DFT results

compound	symmetry	method	V/N [Å3/atom]	expt.
PdNiF6	R-3	DFT (PBEsol)	11.7	-
Zn3Y	Pm-3m	DFT (PBEsol)	18.4	Zn3Y (Pnma): volume = 18.62 Å³/atom (diffraction)